First-principles data

Task: estimate the HSE06 result for Lu<sub>2</sub>Si<sub>2</sub>O<sub>7</sub> (lutetium pyrosilicate) (P4<sub>1</sub>2<sub>1</sub>2).
Answer: calculated band gap 7.03 eV
Experimentally, Lu2Si2O7 (C2/m) has an optical gap of 7.15 eV (10 K, exciton peak in synchrotron VUV luminescence excitation).

Q: What does r2SCAN0 give for SrB<sub>2</sub>O<sub>4</sub> (strontium metaborate) (Pccn)?
A: The calculated band gap is 8.43 eV.